First-principles data

1. trigonal ordered In₀.₅Al₀.₅N in P3m1, #156, +1.5% axial strain along [0001] at fixed cross-section: HSE06@PBE calculated smallest direct gap 1.904 eV [experimental value: In0.5Al0.5N (alloy, wurtzite, P63mc): optical gap = 2.56 eV (film, sputtered on sapphire, degenerate n-type 10^20-10^21 cm-3, Burstein-Moss shifted)]
2. tetragonal ScGaAlN₃ in I4mm, #107, [001] axis strained uniaxially by +0.8%: DFT-HSE06 calculated smallest direct gap 1.998 eV
3. rhombohedral SrAg₆F₈ in R-3, #148, +3% axial strain along [1-100] at fixed cross-section: RS-DDH calculated smallest direct gap 3.548 eV
4. trigonal Na₂SrS₂ in P-3m1, #164: WC calculated smallest direct gap 2.876 eV
5. trigonal Cs₂LiScCl₆ in P-3m1, #164: HSEsol calculated smallest direct gap 5.456 eV
6. rhombohedral KBiS₂ in R3m, #160: DFT-PBEsol calculated smallest direct gap 1.656 eV [experimental value: KBiS2 (alloy, Fm-3m): band gap = 1.23 eV (diffuse reflectance)]
7. orthorhombic Cs₂H₂FCl₃ in Fmm2, #42: DFT (LDA) calculated smallest direct gap 4.810 eV
8. CsKTe in F-43m: DFT-PBEsol calculated smallest direct gap 2.271 eV